{"compound": "BaYCo2O5", "space_group": "Pmma", "measured": "volume = 12.52 Å³/atom (diffraction)", "method": "r2SCAN meta-GGA", "volume [Å³ per atom]": 12.5}
{"compound": "baddeleyite-type hafnium oxide", "system": "Mg_Hf-Fᵢ pair", "method": "PBE0", "remark": "Mg_Hf–F_i(-1) can rearrange into a lower defect; Mg_Hf–F_i can rearrange into a lower defect; F_i can rearrange into a lower defect", "binding energy (positive if they attract) (Mg_Hf(0) + F_i(-1) → Mg_Hf–F_i(-1)) [eV]": 1.62}
{"compound": "HgBeS₂", "space_group": "I4̄2d", "system": "Cl_S center", "method": "HSE06 hybrid DFT", "remark": "further charges may be stable", "transition level above valence band (+1/-1) [eV]": 2.40, "transition level below conduction band (+1/-1) [eV]": 0.10}
{"compound": "diamond (carbon)", "system": "Mg_C center, in the growth regime where the defect forms most readily", "method": "r2SCAN with HSE06 band edges", "formation energy with Fermi level in mid gap [eV]": 10.88}
{"compound": "thorium nitride fluoride (ThNF)", "space_group": "R3̄m", "system": "V_N center", "method": "r2SCAN with HSE06 band edges", "transition level above valence band (+3/+2) [eV]": 0.90, "transition level below conduction band (+3/+2) [eV]": 2.38, "transition level above valence band (+2/+1) [eV]": 1.79, "transition level below conduction band (+2/+1) [eV]": 1.49}
{"compound": "Ag₂HgSnSe₃S", "space_group": "Cm", "system": "V_S center, in the growth regime where the defect forms most readily", "method": "r2SCAN+rVV10 with HSE06 band edges", "remark": "further charges may be stable", "formation energy with Fermi level in mid gap [eV]": 1.32}
{"compound": "Cu6Hg3As4S12", "space_group": "R3", "system": "Co on As's site, site 9b at 0.17 0.12 0.99", "method": "r2SCAN with HSE06 band edges", "transition level above valence band (0/-1) [eV]": 0.54, "transition level below conduction band (0/-1) [eV]": 0.71}
{"compound": "La₃Ir₂", "space_group": "R3̄", "system": "(101̄1)-oriented surface, outermost layer Ir, subsurface La and La", "method": "r2SCAN meta-GGA", "surface energy [J/m²]": 0.77}
{"compound": "YFeCoB2", "space_group": "I-4m2", "system": "(001) surface, ending in half a plane of Y over B", "method": "r2SCAN meta-GGA", "surface energy [J/m²]": 1.96}
{"compound": "Pt", "space_group": "Fm-3m", "system": "Al migration by the vacancy mechanism, fcc, on Pt's site, paired with a vacancy of Pt", "measured": "Pt (Fm-3m): activation energy of diffusion = 193 kJ/mol (for Al, dilute)", "method": "r2SCAN meta-GGA", "migration barrier (in all three dimensions) [eV]": 1.11, "top of the highest hop in which the guest moves [eV]": 0.66, "activation energy of diffusion [eV]": 1.69, "vacancy formation energy [eV]": 0.58, "solute-vacancy binding energy (positive if they attract) [eV]": 0.00}
{"compound": "indium monotelluride (InTe)", "space_group": "Pm3̄m", "system": "(111)-oriented surface, outermost layer a half layer of Te, subsurface In", "method": "r2SCAN+rVV10", "outer atoms move out from slab middle (Te) [Å]": -0.83}
{"compound": "ScCrS₃", "space_group": "R3̄", "system": "(0001)-oriented surface, outermost layer Sc, subsurface 3 S, from the bulk band edges", "method": "r2SCAN meta-GGA", "electron affinity [eV]": 6.21}